Simulation summary

At the PBEsol level, Au5BiF8 (No. 12) shows a volume of 16.0 Å³/atom.
At the PBEsol level, CuPt2Y (No. 139) shows an elastic Debye temperature of 263.2 K.
According to r2SCAN, Sc2TiC2 (C2/c) (on the lattice of Sc2VC2) (remark: doubtful) has a phonon-limited resistivity at 300 K of 50.7 μΩ cm.
According to PBEsol, AuGaS2 (Cc) has a volume of 20.9 Å³/atom.
At the PET-OMat-S (machine-learned potential) level, CuIrTi4 (No. 123) shows an elastic constant C44 of 98.09 GPa, a Poisson's ratio (Hill average) of 0.293, a longitudinal speed of sound in a polycrystal of 5.406 km/s, a transverse speed of sound in a polycrystal of 2.927 km/s and an elastic Debye temperature of 389.8 K.
At the PBEsol level, CdGe2SiP4 (Fmm2) shows an elastic Debye temperature of 335.1 K.
According to HSE06, HfSnTi2 (No. 47) has an energy of formation of -0.22 eV/atom.
According to r2SCAN, Ga4InSb5 (No. 160) (ε_biax = +1.2% in the (0001) plane) has a lowest optical phonon at the zone centre (negative if imaginary) of 30.81 cm⁻¹.
At the HSE06 level, MoNb4W (No. 164) shows a theoretical band gap of 0.00 eV.
When unstrained Ta (Im-3m) is measured, the band gap is 0 eV (a metal, no gap). At the HSE06 level, bcc Ta (uniaxial strain ε = +1.2% along [111]) shows a theoretical band gap of 0.00 eV.
According to HSEsol+SOC, CaO6SrTeZn (No. 8) has a mean electron mass of 0.39 m_e.
At the r2SCAN level, B19 MoRh (Pmma) (+1.5% shear strain between [100] and [001]) shows a mean distance to the nearest neighbour of 2.686 Å, a shortest distance from Mo to its first shell of neighbours of 2.684 Å and a longest distance from Mo to its first shell of neighbours of 2.822 Å.
According to r2SCAN+rVV10, Sn3GeSe4 (Pm) has a theoretical smallest direct gap of 1.196 eV.
According to LDA, BiMgO3 (No. 148) has a volume of 13.5 Å³/atom.
According to vdW-DF-cx, LaNaSe4Sr2 (No. 10) (-1.5% biaxial strain in (001), no Poisson relaxation) has a theoretical smallest direct gap of 1.424 eV.
According to HSE06, CCo2 (No. 58) (+2.4% axial strain along [100] at fixed cross-section) has a theoretical band gap of 0.00 eV.
At the r2SCAN level, Hf2N3Y (No. 164) (uniaxial strain ε = +2% along [0001]) shows a lattice constant a of 3.248 Å, a lattice constant c of 8.247 Å, a density of 10.76 g/cm³, a mean distance to the nearest neighbour of 2.284 Å, a shortest distance from Hf to its first shell of neighbours of 2.242 Å and a longest distance from Hf to its first shell of neighbours of 2.303 Å.
As measured, unstrained O3Te (R-3c) has a = 4.901, c = 13.03 Å (powder X-ray diffraction) and a density of 5.07 g/cm³. At the r2SCAN level, O3Te (No. 167) (uniaxial strain ε = -0.8% along [0001]) shows a lattice constant a of 4.954 Å, a lattice constant c of 12.96 Å, a density of 6.354 g/cm³, a mean distance to the nearest neighbour of 1.912 Å, a shortest distance from Te to its first shell of neighbours of 1.912 Å and a longest distance from Te to its first shell of neighbours of 1.912 Å.
At the PBEsol level, Ba2InAl3 (Cm) shows a longitudinal speed of sound in a polycrystal of 4.103 km/s, a transverse speed of sound in a polycrystal of 2.557 km/s and an elastic Debye temperature of 278.6 K.
At the TM level, KCuAgBiCl6 (R3) (remark: doubtful: it relaxed to a cell whose proportions differ from the given one's by over 8%) shows a hole mass (harmonic mean over directions) of 4.456 m_e.
At the BEEF-vdW level, As2Ge2NbTi (No. 99) shows a density of states within about 0.2 eV of the Fermi level of 0.295 states/eV per atom.
According to PBEsol, Al3As4In3Sb2 (No. 156) has a volume of 27.5 Å³/atom.
According to HSE06, In2Sn (No. 12) (remark: doubtful: it relaxed to a cell whose proportions differ from the given one's by over 8%; without LO-TO splitting) has a top optical phonon of 114 cm-1.
According to optB86b-vdW, CdAlSbSe (R3m) has a theoretical band gap of 0.39 eV.
At the r2SCAN+SOC level, CsIrS2 (P-3m1) shows a hole mass (harmonic mean over directions) of 1.103 m_e.
At the PBEsol level, AlGa2N4Sc (No. 115) shows a volume of 11.8 Å³/atom.
At the HSE12s+SOC level, ZrAuZn4 (P6/mmm) (+0.8% biaxial strain in the (11-20) plane) shows a density of states within about 0.2 eV of the Fermi level of 0.371 states/eV per atom.
According to PBEsol, AcCsSeTe (No. 160) (uniaxial strain ε = +1% along [11-20]) has a lowest optical phonon at the zone centre (negative if imaginary) of 46.46 cm⁻¹, a mean electronic relative permittivity of 5.529 and a long-wavelength refractive index (mean over directions) of 2.351.
At the HISS level, Li2GaF5 (P4/mmm) (remark: doubtful) shows a hole mass (harmonic mean over directions) of 2.570 m_e.
At the r2SCAN level, AgAu5Zn2 (No. 139) shows a density of 15.28 g/cm³, a mean distance to the nearest neighbour of 2.849 Å, a lattice constant a of 5.795 Å, a lattice constant c of 7.920 Å and a mean distance from the Zn site to its 12 nearest neighbours of 2.865 Å.
At the r2SCAN level, Ag2YZr (No. 38) shows a density of states within about 0.2 eV of the Fermi level of 1.187 states/eV per atom, a mean Fermi velocity of 2.056 10⁵ m/s, a Drude plasma energy (mean over directions) of 3.128 eV and a resistivity times mean free path, ρλ (mean over directions) of 13.12 10⁻¹⁶ Ω m².
According to r2SCAN, Cd2Be2S3Se (Amm2) has a lattice constant a of 3.741 Å, a lattice constant b of 7.562 Å, a lattice constant c of 11.36 Å, a density of 4.319 g/cm³, a mean distance to the nearest neighbour of 2.267 Å and a shortest distance from S to its first shell of neighbours of 2.159 Å.